DFT results

Compound & Symmetry & Case & Method & Remark & Theoretical band gap [eV] & experimental value \\
\hline
Ga₅InP₃As₃(101̄0) surface & P31m & 6.0 Å film & HSE06@PBE & - & 1.6 & - \\
tin dioxide (SnO₂) & - & film with its surfaces parallel to the (100) planes, about 12 Å thick, with S for the outermost O & r²SCAN & doubtful: the gap is so narrow that the bands may be crossed or inverted & 0.1 & - \\
L12 Au₃Pd(111) surface & - & 9.3 Å film & GGA-PBEsol & - & 0.0 & - \\
WMoC2 & Imm2 & (100) surface, 4.4 Å film & GGA-PBE & - & 0.0 & bulk WMoC2 (hexagonal, P-6m2): band gap 0 eV (a metal, no gap) \\
Zr2Sn2SeS7 & - & sheet & HSE & - & 1.0 & - \\
ordered SnS₀.₅Te₀.₅(112̄0) surface & R3̄m & 6.4 Å film & HSE & doubtful: the step to a band edge, which was taken from another method's bands, may not hold here & 0.0 & - \\
hawleyite (cadmium sulphide) & - & (110) surface, 18.6 Å film & GGA-PBEsol & - & 1.3 & bulk CdS (sphalerite, F-43m): band gap 2.42 eV (298 K) \\
Sc₂AgNaSe₄ & P4/mmm & - & GGA-PBE & - & 0.0 & - \\
Pb₂AlCo₂(101̄0) surface & P3̄m1 & 3.5 Å film & LDA & - & 0.0 & - \\
Ca₃SiN & Pm3̄m & - & GGA-PBEsol & - & 0.0 & - \\
Pt₃PdSr₂ & R3̄m & - & r²SCAN & - & 0.0 & - \\
rosiaite (lead metaantimonate) & - & (112̄0) surface, 5.4 Å film & HSE & - & 3.9 & PbSb2O6 (P-31m): optical gap 3.54 eV (taking the edge as indirect, at an unstated temperature, by diffuse reflectance, on a powder) \\
Sn₂SiGe₃ & Imm2 & - & GGA-PBEsol & - & 0.0 & - \\
PtBiTe & P213 & (001) surface, 13.5 Å film & optB88-vdW & - & 0.0 & bulk PtBiTe (pyrite type): band gap 0 eV (a metal, no gap) \\
CrGeTe2 & Pnnm & (001) surface, 4.0 Å film & GGA-PBEsol & - & 0.0 & - \\
indium(III) telluride (In₂Te₃) & Imm2 & - & r2SCAN+SOC & - & 0.4 & In2Te3 (defect zincblende, F-43m): band gap 1.12 eV \\